Computed values

Task: estimate the G0W0@r2SCAN+U result for hexagonal cerium(III) oxide (r2SCAN+U relaxed structure).
Answer: calculated min. direct gap 1.99 eV
In experiments on it, the band gap is 2.4 eV.

Q: What does HSE06, corrected for spin-orbit coupling give for Pb5Ge3O11 (P3)?
A: The calculated min. direct gap is 3.47 eV.
In the lab, it shows a band gap of 3.2 eV (single crystal, approximate).

Task: estimate the r2SCAN0 result for zinc-blende beryllium selenide (with r2SCAN cell and atomic positions).
Answer: calculated min. direct gap 6.48 eV
In the lab, it shows a smallest direct gap of 5.5 eV (zincblende, direct gap at zone centre).

Task: estimate the DD-RSH-CAM with spin-orbit coupling result for chalcopyrite ZnGeP2 (I-42d) (on the r2SCAN structure).
Answer: calculated min. direct gap 2.02 eV
Experiment gives it a smallest direct gap of 2.37 eV (chalcopyrite, 300 K, A transition, pseudodirect material).

Task: estimate the optB88-vdW result for chalcopyrite copper aluminum disulfide.
Answer: calculated min. direct gap 1.73 eV
In experiments on it, the band gap is 3.5 eV (chalcopyrite, direct).

Q: What does B3LYP give for paramelaconite (Cu4O3) (with r2SCAN cell and atomic positions)?
A: The calculated min. direct gap is 2.63 eV.
Experiment gives Cu4O3 (paramelaconite, I41/amd) a smallest direct gap of 1.37 eV (film, 300 K, UV-Vis-NIR transmission and reflectance).

Task: estimate the HSE06 result for chalcopyrite lithium indium telluride.
Answer: calculated min. direct gap 2.29 eV
In experiments on it, the band gap is 1.46 eV (chalcopyrite).

Task: estimate the B3LYP result for ScSI (Pmmn) (remark: it relaxed far from the starting structure).
Answer: calculated min. direct gap 3.29 eV

Task: estimate the r²SCAN result for Sr2Bi2O5 (Pnma).
Answer: calculated min. direct gap 2.72 eV

Q: What does HSE06+D3 give for monoclinic CsBi4Te6 (cesium bismuth telluride) (C2/m)?
A: The calculated min. direct gap is 0.69 eV.
As measured, it has a band gap of 0.08 eV (approximate).

Q: What does r2SCAN+D4 give for Tl3TaS4 (I-43m)?
A: The calculated min. direct gap is 2.96 eV.
Measurements on Tl3TaS4 (I-43m) find a band gap of 2.6 eV.

Q: What does r²SCAN give for CdCl2-type cobalt chloride (R-3m)?
A: The calculated min. direct gap is 1.63 eV.
As measured, it has an optical gap of 3.35 eV (single crystal, charge-transfer absorption edge).

Task: estimate the HSE06, corrected for spin-orbit coupling result for Cs2CdSn3Se8 (P212121).
Answer: calculated min. direct gap 2.27 eV
Experiment gives it a band gap of 2.16 eV (orthorhombic).

Q: What does HSE06, corrected for spin-orbit coupling give for orthorhombic BiPS4 (bismuth thiophosphate) (Ibca)?
A: The calculated min. direct gap is 2.10 eV.

Task: estimate the LAK result for KSi2P3 (C2/c).
Answer: calculated min. direct gap 1.55 eV

Q: What does r²SCAN give for CrVO4-type indium vanadate?
A: The calculated min. direct gap is 3.59 eV.

Task: estimate the HSEsol result for ThOTe (P4/nmm).
Answer: calculated min. direct gap 0.64 eV
Measurements on it find an optical gap of 1.45 eV (at an unstated temperature, by optical absorption, on a single crystal).

Task: estimate the B3LYP result for Zn2Mo3O8 (P63mc) (on the r2SCAN+U structure).
Answer: calculated min. direct gap 3.28 eV
As measured, it has a smallest direct gap of 1.9 eV (single crystal, photoelectrochemical photocurrent spectrum).

Q: What does B3LYP give for SrMgF4 (P21) (on the r2SCAN structure)?
A: The calculated min. direct gap is 9.33 eV.

Task: estimate the CAM-B3LYP result for KGaSnSe4 (I222) (on the r2SCAN+rVV10 structure).
Answer: calculated min. direct gap 5.37 eV
Measurements on KGaSnSe4 (γ, cubic, Pa-3) find a band gap of 2.1 eV.

Task: estimate the r2SCAN+rVV10, corrected for spin-orbit coupling result for IrSb3 (Im-3).
Answer: calculated min. direct gap 0.42 eV

Q: What does HSE06 give for chalcopyrite silver gallium telluride?
A: The calculated min. direct gap is 1.19 eV.
As measured, it has a band gap of 1.32 eV (chalcopyrite, direct).

Q: What does r2SCAN+D4 give for scacchite (manganese(II) chloride) (R-3m)?
A: The calculated min. direct gap is 3.28 eV.

Q: What does HSE06+D3 give for orthorhombic CsTbCdSe3 (Cmcm) (remark: 4f levels left out)?
A: The calculated min. direct gap is 3.14 eV.
In the lab, CsTbCdSe3 (Cmcm) shows a band gap of 2.6 eV (single crystal, (001) face).